Computed values

Compound  Space group  Case  Theory  Mean atomic volume [Å³/atom]  measured
KLaTi2O6  Amm2  -  WC  11.8  -
Hf5CuSn3  P6_3/mcm, no. 193  uniaxial strain ∥ [0001]: +1.2%  GGA-PBEsol  20.0  -
Sc2ZnSnO6  P-6m2, no. 187  -  MACE-MPA-0 (machine-learned potential)  12.5  -
Ba2SnO4  I4/mmm  -  GGA-PBE  17.1  volume 16.17 Å³/atom (diffraction)
Ga3AlP2Sb2  Fmm2  -  PET-OMat-S (machine-learned potential)  25.2  -
Ge3N4  P63/m  at 20 GPa  PBEsol+D3(BJ)  11.4  -
Ge4SSeTe2  C2/m  at 2 GPa  DFT-LDA  21.8  -
PtPd3Ge4  Pm, no. 6  -  GGA-PBEsol  15.9  -
Au4In7Bi  Amm2, no. 38  ε_biax = +1.6% in the (100) plane  GGA-PBE  25.8  -
Ta5MoC6  C2/m  at 20 GPa  PET-OMat-S (machine-learned potential)  10.5  -
monoclinic CoGe  -  -  SevenNet-l3i5 (machine-learned potential)  13.4  -
ordered W0.25Mo0.75N  P-3m1, no. 164  ε_biax = +2% in the (0001) plane  PET-OMAD-S (machine-learned potential)  10.1  -
CdSn3O4  Pmm2  -  r2SCAN+D3(BJ)  16.8  -
K4SnS4  P-43m, no. 215  -  DFT-LDA  28.0  -
ilmenite-type MgSnO3  -  P = 3 GPa  GGA-PBE  11.5  -
BaSnHf2O6  Amm2  +0.5% uniaxial strain along [100]  MACE-MPA-0+D3(BJ) (machine-learned potential)  14.6  -
cubic CdS  F-43m, no. 216  -  GGA-PBE  26.1  volume 24.81 Å³/atom (diffraction)
PbSnSe2  R-3m, no. 166  -  GGA-PBE  29.3  -
Cd2SeTe  R3m  -2% biaxial strain in the (0001) plane  GGA-PBEsol  30.5  -
VZrCN  P3m1, no. 156  -  GGA-PBEsol  10.6  -
WNbS2Te2  P3m1, no. 156  uniaxial strain ∥ [11-20]: -1%  rVV10  23.1  -
HfZr2TiN2  Amm2, no. 38  -  GGA-PBEsol  14.6  -
HfSi2O6  C222, no. 21  uniaxial strain ∥ [010]: -2%  MACE-MPA-0+D3(BJ) (machine-learned potential)  16.8  -
CrMnP2S6  C2, no. 5  ε_biax = +1% in the (001) plane  vdW-DF  21.8  -